Simulation summary

Formula	Space group	Case	experiment	Theory	Result
Sb2Se3	-	sheet	-	GGA-PBEsol	calculated smallest direct gap 0.781 eV
α-MoSi2	I4/mmm	+0.8% uniaxial strain along [110]	-	PBEsol+SOC	density of states within about 0.2 eV of the Fermi level 0.087 states/eV per atom
Ga2TeS	P-6m2	+1.5% biaxial strain in the (0001) plane	-	PBEsol+D3(BJ)	calculated band gap 0.00 eV
tetragonal Pt<sub>2</sub>LaZn	P4/mmm, no. 123	-	-	r²SCAN	density of states within about 0.2 eV of the Fermi level 0.369 states/eV per atom; mean Fermi velocity 6.762 10⁵ m/s
rhombohedral SrTiO<sub>3</sub>	R3m, no. 160	-	SrTiO3 (Pm-3m): volume = 11.91 Å³/atom (diffraction)	PET-MAD-S 1.6+D3(BJ) (machine-learned potential)	volume 11.8 Å³/atom
monoclinic ordered Ge<sub>0.5</sub>Si<sub>0.5</sub>O<sub>2</sub>	C2, no. 5	-	-	HSE	calculated smallest direct gap 6.324 eV
AuSbSSe	R3m	at 3 GPa	-	PBEsol+D3	electron effective mass 0.23 m_e
SrCaHfZrO6	F-43m	-	-	r²SCAN	lattice constant a 8.221 Å; density 5.899 g/cm³; mean distance to the nearest neighbour 2.219 Å; shortest distance from Hf to its first shell of neighbours 2.044 Å; longest distance from Hf to its first shell of neighbours 2.044 Å
trigonal PbGe<sub>3</sub>	P3m1, no. 156	-	-	LDA	formation energy 0.20 eV/atom
Na3As-type Rb<sub>3</sub>Sb	-	-	Rb3Sb (cubic, Li3Bi type, Fm-3m): band gap = 1.0 eV (p-type)	PBE0@PBE	calculated smallest direct gap 1.423 eV
monoclinic Au<sub>3</sub>In<sub>2</sub>Sn	C2/m, no. 12	-	-	r²SCAN	density of states within about 0.2 eV of the Fermi level 0.269 states/eV per atom
rhombohedral Bi<sub>2</sub>FeAlO<sub>6</sub>	R3, no. 146	+6.75% shear strain between [1-100] and [0001]	-	SCAN	largest spin moment on one atom 4.100 μB